Computed values

rev-vdW-DF2 run on ε-MoO3 finished: calculated minimum vertical band gap = 2.636 eV [experiment: MoO3 (orthorhombic alpha-MoO3, Pnma): smallest direct gap 3.2 eV (nanostructure, diffuse reflectance spectroscopy)]
HSE06 hybrid DFT run on MgPb3S2Se2 (#160) finished: calculated minimum vertical band gap = 1.044 eV
GLLB-SC run on BaSr3Zr4O12 (#111) finished: calculated minimum vertical band gap = 6.658 eV
HSE06 hybrid DFT run on SnGe2SiSe8 (#81) finished: calculated minimum vertical band gap = 2.725 eV
LAK run on BaCaGeS4 (P21/m), -3% uniaxial strain along [100], other dimensions held finished: calculated minimum vertical band gap = 3.394 eV
GW (G0W0 from HSE06) run on ScGe2SbTe5 (P3m1) finished: calculated minimum vertical band gap = 0.692 eV
HSE06@PBE run on antifluorite Li2S finished: calculated minimum vertical band gap = 5.407 eV
r2SCAN meta-GGA run on SrS3 (#41) finished: calculated minimum vertical band gap = 1.362 eV